Calculated properties

We ran DFT-PBEsol on GaAl2P2N [Cm, no. 8] and found that its volume is 16.5 Å³/atom.

Experiment gives NaCl (Fm-3m) at ambient pressure a volume of 22.19 Å³/atom (diffraction). When rock salt NaCl [Fm-3m, no. 225] (at 2 GPa) is calculated with DFT-PBE, the volume is 21.4 Å³/atom.

When La4PSe3 [Pm-3m] is calculated with PET-OMAD-S (machine-learned potential), the volume is 27.2 Å³/atom.

We ran DFT-r2SCAN on TaRuRhAl [P4mm, no. 99] and found that its volume is 14.5 Å³/atom.

When La4PTe3 [Pm-3m, no. 221] is calculated with DFT (LDA), the volume is 30.6 Å³/atom.

Measurements on GaAs (F-43m) at ambient pressure find a volume of 22.59 Å³/atom (diffraction). We ran PET-OMat-S+D3(BJ) (machine-learned potential) on ZB GaAs (at 8 GPa) and found that its volume is 20.8 Å³/atom.

When AlB2P2As [I-4m2] (+1% uniaxial strain along [001]) is calculated with PET-OMAD-S (machine-learned potential), the volume is 15.0 Å³/atom.

We ran DFT-PBEsol on TiRuAl2 [F-43m, no. 216] and found that its volume is 14.2 Å³/atom.

We ran DFT-r2SCAN on Nb2HfCN2 [I4/mmm, no. 139] and found that its volume is 11.3 Å³/atom.

In the lab, Al (Fm-3m) shows a volume of 16.41 Å³/atom (diffraction). When alpha-Al is calculated with PBE+D4, the volume is 15.8 Å³/atom.

We ran DFT (LDA) on GaInN2 [I-42d] and found that its volume is 12.9 Å³/atom.

When Sn (Fd-3m) is measured, the volume is 34.19 Å³/atom (diffraction). We ran DFT-PBEsol on α-Sn [Fd-3m, no. 227] and found that its volume is 35.0 Å³/atom.

As measured, ZnO (P63mc) at ambient pressure has a volume of 11.90 Å³/atom (298 K, diffraction). When wurtzite ZnO [P63mc, no. 186] (at 8 GPa) is calculated with PET-MAD-S 1.6 (machine-learned potential), the volume is 11.2 Å³/atom.

When CaGe [Cmcm, no. 63] is calculated with DFT-PBEsol, the volume is 24.0 Å³/atom.

When ZnSe (F-43m) at ambient pressure is measured, the volume is 22.55 Å³/atom (diffraction). When sphalerite ZnSe (at 0.5 GPa) is calculated with PET-OMat-S (machine-learned potential), the volume is 23.4 Å³/atom.

In the lab, BP (F-43m) at ambient pressure shows a volume of 11.68 Å³/atom (diffraction). We ran CHGNet 0.3.0 (machine-learned potential) on wurtzite BP [P63mc] (at 2 GPa) and found that its volume is 11.6 Å³/atom.